| formula | space group | system | experiment | theory | remark | result |
|---|---|---|---|---|---|---|
| BiFe2SbO6 | Cm | +1% biaxial strain in the (100) plane | - | PBE | - | maximum site-projected spin moment 3.932 μB; strain energy 0.768 meV per atom; average in-plane normal stress (+ tensile, − compressive) 1.169 GPa |
| CuPb$_2$TeO$_6$ | I4/m | - | - | r²SCAN+rVV10 | - | maximum site-projected spin moment 0.688 μB |
| orthorhombic CoNa5O4 | #31 | - | - | PBE+U | - | maximum site-projected spin moment 2.960 μB |
| CrCuCs$_3$O$_4$ | Amm2 | - | - | PBE+U | - | maximum site-projected spin moment 2.890 μB |
| Zr$_2$CoNaF$_{11}$ | C2/m | +2% uniaxial strain along [010], other dimensions held | - | PBEsol | - | maximum site-projected spin moment 2.563 μB; uniaxial stress (+ tensile, − compressive) 2.609 GPa |
| TaCrTe4 | - | two-dimensional structure | - | HSEsol | - | maximum site-projected spin moment 3.134 μB |
| NbCr$_3$Li$_2$O$_8$ | Cc | - | - | PBE+U | - | maximum site-projected spin moment 2.920 μB |
| FeNa$_3$O$_4$ | Pmn2$_1$ | -0.8% biaxial strain in the (001) plane | - | LDA+U | - | maximum site-projected spin moment 2.464 μB |
| Mn$_2$Rb$_3$F$_9$ | P6$_3$/mmc | - | - | r2SCAN | - | maximum site-projected spin moment 3.770 μB |
| H$_{12}$CuPbN$_2$O$_6$ | P$\bar{1}$ | - | - | PBEsol+D3 | - | maximum site-projected spin moment 0.588 μB |
| WTi$_3$O$_8$ | P1 | - | - | PBE | - | maximum site-projected spin moment 0.393 μB |
| VTa$_3$S$_{10}$ | P4mm | at 4 GPa | - | r2SCAN | doubtful | maximum site-projected spin moment 1.046 μB |
| double perovskite Ba2FeMoO6 | Fm-3m | - | ordered moment = 4.1 μB (for Fe, give or take 0.1, at 10 K, by neutron diffraction, on a powder) | HSE06 | doubtful | maximum site-projected spin moment 4.029 μB |
| alpha-FeLiPO$_4$ | - | -3% biaxial strain in the (001) plane, other dimensions held | unstrained FeLiPO4 (olivine, orthorhombic, Pnma): ordered moment = 4.09 μB (for Fe, quoted from earlier work) | PBEsol | not the ground state | maximum site-projected spin moment 3.566 μB; strain energy 16.05 meV per atom; average in-plane normal stress (+ tensile, − compressive) -8.314 GPa |
| Ru$_2$Eu$_3$Ge$_3$ | Cmcm | - | - | PBE+U | - | maximum site-projected spin moment 6.740 μB |
| V$_2$MnCdO$_6$ | Pc | - | - | PBE+U | - | maximum site-projected spin moment 4.610 μB |